Calculated properties

## Hf3Zr3Ta2N2 (Fmmm)
rev-vdW-DF2 results
formation energy: -0.82 eV/atom

## tetragonal Au₂NpSi₂ (I4/mmm, #139)
DFT-PBEsol results
formation energy: -0.21 eV/atom

## rhombohedral ZnCaAsI (R3̄m, #166)
HSE06+D3(BJ) results
remark: doubtful: it includes the strain energy of another functional's geometry
formation energy: -1.27 eV/atom

## tetragonal IrBaK₂O₄ (I4̄m2, #119)
DFT-r2SCAN results
formation energy: -1.78 eV/atom

## orthorhombic Sn₄AlTl₃ (Cmmm, #65)
MS-PBEl results
remark: doubtful: it includes the strain energy of another functional's geometry
formation energy: 0.04 eV/atom

## rhombohedral ZnNiSrSi (R3m, #160)
DFT-r2SCAN results
formation energy: -0.40 eV/atom

## hexagonal PtTe₂ (P6₃mc, #186)
r2SCAN+rVV10 results
remark: doubtful: two programs disagree under rev-vdW-DF2
formation energy: -0.42 eV/atom
observed: PtTe2 (P-3m1): formation enthalpy = -81 kJ/mol, or -0.28 eV/atom (powder, 298.15 K, calorimetry)

## monoclinic SnNi₂Ba₂ (C2/c, #15)
DFT-r2SCAN results
formation energy: -0.19 eV/atom

## trigonal Pt₂RhMo₃ (P3m1, #156)
DFT-HSE06 results
formation energy: 0.05 eV/atom

## BeCd6Se5Te2 (R3m)
DFT-PBEsol results
formation energy: -0.49 eV/atom

## tetragonal CsO₄Cl (P4₂/nmc, #137)
DFT-PBEsol results
formation energy: -0.79 eV/atom
observed: CsO4Cl (orthorhombic, Pnma): formation enthalpy = -443 kJ/mol

## tetragonal Ni₂MnTa (I4/mmm, #139)
DFT-PBEsol results
formation energy: -0.22 eV/atom

## Nb2MoCo6Al3 (P4/mmm)
DFT-r2SCAN results
remark: doubtful: it includes the strain energy of another functional's geometry
formation energy: -0.24 eV/atom

## tetragonal LuSi₂ (I4₁/amd, #141)
DFT-HSE06 results
remark: doubtful: it includes the strain energy of another functional's geometry
formation energy: -0.43 eV/atom

## monoclinic C₆H₁₈F₂N₂Pd (C2/m, #12)
r2SCAN+rVV10 results
formation energy: -0.40 eV/atom

## rhombohedral Ge₆SnSe₈ (R3̄, #148)
LAK results
remark: doubtful: it includes the strain energy of another functional's geometry
formation energy: -0.12 eV/atom

## monoclinic PbSr₄SeI₂ (P2/m, #10)
SevenNet-0 (machine-learned potential) results
remark: doubtful: it relaxed to a cell whose proportions differ from the given one's by over 8%
formation energy: -1.33 eV/atom

## hexagonal MoCrP₂ (P6̄m2, #187), P-6m2 order with 19% unlike pairs
DFT-HSE06 results
remark: doubtful: it includes the strain energy of another functional's geometry
formation energy: -0.38 eV/atom

## FeNi (Pm-3m)
DFT-PBEsol results
formation energy: 0.10 eV/atom

## orthorhombic GaCu₄Y (Cmmm, #65)
DFT-PBEsol results
formation energy: -0.32 eV/atom

## tetragonal CuTiSc (P4/nmm, #129)
DFT-r2SCAN results
formation energy: -0.11 eV/atom

## cubic Ni₃ZnS₄ (P4̄3m, #215)
OFR2 results
formation energy: -0.32 eV/atom

## HgZn6Se7 (R3m)
DFT-HSE06 results
formation energy: -0.78 eV/atom

## trigonal Ga₃Cd₃Si₂SbO₁₄ (P321, #150)
SevenNet-0 (machine-learned potential) results
formation energy: -1.88 eV/atom

## orthorhombic Ti₂ZrN (Cmmm, #65)
DFT-HSE06 results
remark: doubtful: it includes the strain energy of another functional's geometry
formation energy: -1.11 eV/atom

## rhombohedral Al₂Ga₂Sc₃N₇ (R3m, #160)
DFT-r2SCAN results
formation energy: -1.34 eV/atom

## monoclinic C₂₈H₁₀F₈S₄ (P2₁/c, #14)
DFT (LDA) results
remark: doubtful: it includes the strain energy of another functional's geometry
formation energy: -0.26 eV/atom

## trigonal FeNaCs₂I₆ (P3̄m1, #164)
DFT-PBEsol results
formation energy: -1.08 eV/atom

## monoclinic C₂H₅F₆N₂Bi (P2₁/c, #14)
PBEsol+D3(BJ) results
remark: doubtful: it includes the strain energy of another functional's geometry
formation energy: -1.02 eV/atom

## orthorhombic MoTaN₂ (Pmm2, #25), Pmm2 order with 17% unlike pairs
rev-vdW-DF2 results
remark: doubtful: it includes the strain energy of another functional's geometry
formation energy: -0.99 eV/atom

## orthorhombic Zn₅CoSc₆ (Immm, #71)
DFT-r2SCAN results
formation energy: -0.39 eV/atom

## Ti4ZrTe10 (P-3m1)
rev-vdW-DF2 results
formation energy: -0.75 eV/atom